{"compound": "Ag2BeGeSe4", "space_group": "I-4", "method": "r2SCANh", "theoretical band-gap energy [eV]": 1.77}
{"compound": "Y2FeCrO6", "space_group": "P21/c", "method": "HSE", "theoretical band-gap energy [eV]": 3.47}
{"compound": "ThZr₄", "space_group": "I4/m", "method": "r²SCAN", "theoretical band-gap energy [eV]": 0.00}
{"compound": "MgHgTe2", "space_group": "I-42d", "method": "DD-r2SCANH with spin-orbit coupling", "theoretical band-gap energy [eV]": 1.57}
{"compound": "Hg₃Bi₄Sb₂", "space_group": "P1̄", "method": "r2SCAN+rVV10", "theoretical band-gap energy [eV]": 0.00}
{"compound": "Sr₂HfO₄", "space_group": "P4₂/ncm", "method": "TASK", "theoretical band-gap energy [eV]": 5.17}
{"compound": "PbBi₂Te₄", "space_group": "R3̄m", "method": "HSE06+D3", "theoretical band-gap energy [eV]": 0.77, "experiment": "band gap = 0.23 eV (an indirect gap, at 17 K, by angle-resolved photoemission, on a single crystal)"}
{"compound": "cristobalite-type BAsO4", "space_group": "I-4", "method": "HSE", "theoretical band-gap energy [eV]": 6.83}
{"compound": "pyrochlore Lu₂Mn₂O₇", "method": "r²SCAN", "theoretical band-gap energy [eV]": 1.87}
{"compound": "Y₂TeSe₂", "space_group": "Pnma", "method": "HSE", "theoretical band-gap energy [eV]": 0.80}
{"compound": "Cu₆MnNbSe₈", "space_group": "F4̄3m", "method": "HSE", "theoretical band-gap energy [eV]": 0.58}
{"compound": "Ca2IrPdI", "space_group": "P-6m2", "method": "r²SCAN", "theoretical band-gap energy [eV]": 0.00}